Calculations on KHSeO3 (No. 2) with PBEsol yield a calculated smallest direct gap of 4.432 eV.

With r2SCAN, we obtain for the (010) surface of Mg2Cd3Se2Te3 (Cm) (8.9 Å film) a calculated smallest direct gap of 2.326 eV.

In experiments on TiSe2 (P-3c1), the band gap is 0.09 eV (film, 3 layers, 10 K, ARPES). With r²SCAN+SOC, we obtain for the (001) surface of TiSe2 (Fd-3m) (10.0 Å film) (remark: doubtful: the gap is so narrow that the bands may be crossed or inverted) a calculated smallest direct gap of 0.084 eV.

Calculations on the (100) surface of SrLaAgSe3 (No. 11) (thickness t = 7.6 Å) with HISS+SOC yield a calculated smallest direct gap of 2.306 eV.

With HISS+SOC, we obtain for a (010)-cut slab of MgHgS2 (film thickness ~9 Å, plane indexed on the ordered lattice, Cd replacing the outermost Hg atoms) a calculated smallest direct gap of 2.784 eV.

As measured, bulk TiO2 (anatase, I41/amd) has a smallest direct gap of 3.5 eV. With HSE06, we obtain for the (110) surface of anatase (TiO2) (thickness t = 6.7 Å) a calculated smallest direct gap of 3.724 eV.

With r2SCAN, we obtain for Sn2S3Se (No. 12) a calculated smallest direct gap of 1.462 eV.

Calculations on the (110) surface of NaCaP (No. 216) (thickness t = 19.0 Å) with sX-LDA yield a calculated smallest direct gap of 1.747 eV.